DFT results

SnSiO4 in C2/m
functional: SevenNet-0 (machine-learned potential)
volume: 20 Å^3/atom

Pb3Si5 in Pmm2, No. 25, (001) biaxial strain, ε = +1%
functional: PBE
volume: 28 Å^3/atom

Ga2S2Te in I4_1md, No. 109
functional: MACE-MPA-0+D3(BJ) (machine-learned potential)
volume: 26 Å^3/atom

WO3 (tungstia) in P1, No. 1, (001) biaxial strain, ε = -1.5%
functional: PBE
volume: 16 Å^3/atom
measured: unstrained WO3 (P21/c): volume 13.22 Å³/atom (diffraction)